CsLi2P (R-3m)
functional: LDA (VWN)
mean electron mass: 0.23 m_e

inverse spinel Zn2SnO4 (Imma)
functional: rigid-ion Morse (force field)
volume: 11 Å³/atom

ZnIn2O4 (zinc indate) (Cmcm)
functional: r²SCAN
volume: 12 Å³/atom

Cd3Zn2Se2Te3 (Imm2)
functional: GGA-PBEsol
calculated band gap: 0.6 eV

AgAlSe2 (silver aluminum selenide) (P3m1), (0001) plane strained biaxially by -1%
functional: OFR2
volume: 21 Å³/atom
expt.: unstrained AgAlSe2 (I-42d): volume = 23.83 Å³/atom (diffraction)

Cu2MgTiS2Se2 (Fmm2)
functional: GGA-PBEsol
volume: 21 Å³/atom

Cu2SiTe2S (Cm)
functional: HSE06
density of states within about 0.4 eV of the Fermi level: 0.167 states/eV per atom
energy of mixing from Cu2SiS3 and Cu2SiTe3 in the Imm2 structure: 93.56 meV/atom

TiSi2C3 (Pmm2), at the lattice parameters of ZrSi2C3
functional: HSE06
calculated smallest direct gap: 2.300 eV

LiY2AuO2Te2 (P-4m2), +2.4% uniaxial strain along [100], other dimensions held
functional: r²SCAN
lowest optical phonon at the zone centre (negative if imaginary): 23.35 cm⁻¹

Mg2BrI3 (Pm)
functional: rVV10
volume: 33 Å³/atom

RuCu (Pmma)
functional: GGA-PBEsol
remark: doubtful
density of states within about 0.2 eV of the Fermi level: 0.952 states/eV per atom
mean Fermi velocity: 2.974 10⁵ m/s

LaPtAsF (P4/nmm)
functional: vdW-DF3-opt2
remark: doubtful: it includes the strain energy of another functional's geometry
energy of formation: -2.0 eV/atom

InGaAlP3 (C222_1)
functional: GGA-PBEsol
remark: without LO-TO splitting
top optical phonon: 423 cm-1

Cs2AcLaTeS3 (Pm)
functional: r²SCAN
remark: without LO-TO splitting
top optical phonon: 228 cm-1

Ba2AlNbO6 (barium aluminum niobate) (Fm-3m)
functional: MACE-MPA-0+D3(BJ) (machine-learned potential)
energy of formation: -3.1 eV/atom

HgZnSTe (I2_12_12_1), uniaxially strained by -0.75% along [001]
functional: GGA-PBEsol
lowest optical phonon at the zone centre (negative if imaginary): 34.94 cm⁻¹
mean lattice thermal conductivity at 300 K: 1.810 W/(m K)
mean lattice thermal conductivity at 300 K with a single isotope of each element: 1.826 W/(m K)